DFT results

- W₃TiV₂C₆ (P3m1): PET-OMAD-S (machine-learned potential) elastic stiffness constant C44 183.4 GPa, Hill-averaged Poisson ratio 0.297, longitudinal wave speed c_L in a polycrystal 6.783 km s⁻¹, transverse wave speed c_T in a polycrystalline solid 3.647 km s⁻¹, Debye temperature derived from elastic moduli 568.4 K
- CaLaRhCo (Amm2): DFT (r2SCAN) (remark: doubtful: it relaxed to a cell whose proportions differ from the given one's by over 8%) formation enthalpy -0.22 eV/atom
- Sc₂InN₃ (Immm), (010) biaxial strain, ε = -0.8%: PET-MAD-S 1.6 (machine-learned potential) cell volume per atom 11.6 Å3/atom
- δ-HfN, shear strain of +5.4% between the [110] and [001] directions: DFT (r2SCAN) average DOS within approximately ±0.2 eV of the Fermi level 0.285 states/eV per atom, average Fermi velocity 11.16 10⁵ m/s, unscreened plasma energy averaged over polarisation directions 9.199 eV, bulk resistivity × MFP, directional mean 6.823 10⁻¹⁶ Ω m², shear stress 6.567 GPa [experiment: HfN (Fm-3m): plasma energy 8.01 eV (film, 295 K, Drude-Lorentz fit to published optical spectra)]
- Pt₂Au₃ (R3̄m), (0001) biaxial strain, ε = -2%: OFR2 cell volume per atom 16.0 Å3/atom
- KTaO3 (Cmmm): DFT (PBEsol) density ρ 6.668 g/cm3, mean distance to the closest neighbouring atom 2.132 Å, a-axis length 5.821 Å, lattice parameter b 11.63 Å, unit cell dimension c 3.946 Å, minimum nearest-neighbour distance for Ta 1.975 Å [experiment: KTaO3 (cubic perovskite, Pm-3m): density 7.012 g/cm³]
- TaNb₄Mo (Cmmm), under uniaxial strain of +2% in the [100] direction, other dimensions fixed: hybrid DFT (HSE06) average DOS within approximately ±0.2 eV of the Fermi level 0.952 states/eV per atom, strain-induced change in total energy 6.582 meV atom⁻¹, uniaxial stress σ (positive in tension) 5.872 GPa
- Ca₂Al₃SnGe₄ (Cm): hybrid DFT (HSE06) calculated band gap E_g 0.00 eV
- InGaAlSb₃ (Cc): DFT (LDA) cell volume per atom 29.8 Å3/atom
- Zr₄PbGe (Imma): GAM average DOS within approximately ±0.4 eV of the Fermi level 0.793 states/eV per atom
- NaLi₃HfS₄ (P4̄3m): AM05 average electron effective mass 1.06 m₀
- TaNbCuAl3 (R3m): PET-OMAD-S (machine-learned potential) lowest ω_opt(Γ) (< 0 if imaginary) 98.56 cm⁻¹
- Rh (P6₃/mmc): DFT (r2SCAN) average DOS within approximately ±0.2 eV of the Fermi level 1.440 states/eV per atom, average Fermi velocity 4.296 10⁵ m/s, unscreened plasma energy averaged over polarisation directions 8.292 eV, in-plane Drude plasma frequency 8.211 eV, bare c-axis plasma frequency ω_p,c 8.450 eV, bulk resistivity × MFP, directional mean 4.005 10⁻¹⁶ Ω m² [experiment: Rh (Fm-3m): plasma energy 5.19 eV (from infrared Drude fit, optical), plasma energy 4.16 eV (from infrared Drude fit, optical), product of resistivity and mean free path 4.5 10⁻¹⁶ Ω m² (film, by Fuchs' model, Fuchs-Sondheimer fit of resistivity against thickness)]
- CrB-type YSi: PET-OMAD-S (machine-learned potential) formation enthalpy -0.93 eV/atom [experiment: formation enthalpy -135 kJ/mol (298 K)]
- Si₇C (Pmm2), -1.2% axial strain in the [010] direction: DFT (r2SCAN) strain-induced change in total energy 1.688 meV atom⁻¹, uniaxial stress σ (positive in tension) -2.622 GPa
- ordered Cs₀.₅Rb₀.₅AuTeSe₂ (C2), under uniaxial strain of +1% in the [100] direction, other dimensions fixed: HISS calculated band gap E_g 2.00 eV
- Ge₃Si₆C (Cm): GFN1-xTB (tight binding) (remark: doubtful: the gap is so narrow that the bands may be inverted) harmonic average of the effective mass of holes over crystal directions 0.243 m₀
- PtPdTe₃Se (Cm): r2SCAN+D3(BJ) calculated band gap E_g 0.00 eV
- K₂CuIrH₆ (P3̄m1), (0001) biaxial strain, ε = +0.5%: vdW-DF-cx (remark: without LO-TO splitting) highest-frequency Γ mode without LO–TO splitting 1933 cm⁻¹
- AgIF₆ (Fm3̄m): SCAN calculated minimum direct band gap 2.571 eV
- VPt2Al (Fm-3m): r2SCAN+rVV10 cell volume per atom 14.7 Å3/atom
- Ga₂Te₃ (P2₁/m): vdW-DF cell volume per atom 35.4 Å3/atom
- Ti₃Ge (Pm3̄m): hybrid DFT (HSE06) (remark: doubtful: it includes the strain energy of another functional's geometry) formation enthalpy -0.41 eV/atom
- AlGa2NAs2 (Imm2): GAM lowest ω_opt(Γ) (< 0 if imaginary) 76.53 cm⁻¹